Calculated properties

crystal & symmetry & case & theory & mean atomic volume [Å^3/atom] & measured \\
\hline
rhombohedral Al₄BAs₄Sb & R3m, no. 160 & - & MACE-MPA-0 (machine-learned potential) & 22.7 & - \\
tetragonal YNi₂Ge₂ & P4/nmm, no. 129 & - & PET-OMat-S (machine-learned potential) & 16.0 & - \\
cubic Ca₆Bi₂O & Fm3̄m, no. 225 & - & HSE06 hybrid DFT & 28.0 & - \\
orthorhombic Li₂ZnGeS₄ & Aem2, no. 39 & - & SevenNet-l3i5+D3(BJ) (machine-learned potential) & 19.5 & Li2ZnGeS4 (Pc): volume = 19.84 Å³/atom (296 K, diffraction) \\
tetragonal SrCoHgGa₂ & P4/mmm, no. 123 & - & r2SCAN meta-GGA & 21.4 & - \\
MoAlO2 & R-3m & at 4 GPa & DFT (PBEsol) & 10.7 & - \\
orthorhombic AgCu₄PdSn₂ & Pmm2, no. 25 & - & PET-OMat-S (machine-learned potential) & 15.6 & - \\
LaIrPdSb2 & P4/nmm & -1.5% uniaxial strain along [001] & DFT (PBEsol) & 21.8 & - \\
Cu2ZnSnS4 & Ama2 & +0.8% uniaxial strain along [100] & PET-OMat-S (machine-learned potential) & 20.6 & unstrained Cu2ZnSnS4 (I-4): volume = 20.02 Å³/atom (293 K, diffraction) \\
trigonal BaSi₂ & - & - & r2SCAN meta-GGA & 25.5 & volume = 25.20 Å³/atom (diffraction) \\
Li3MgRu4Zn4 & Cm & - & DFT (PBEsol) & 13.3 & - \\
rhombohedral Mg₄Pd₃Cd & R3̄m, no. 166 & - & r2SCAN meta-GGA & 16.8 & - \\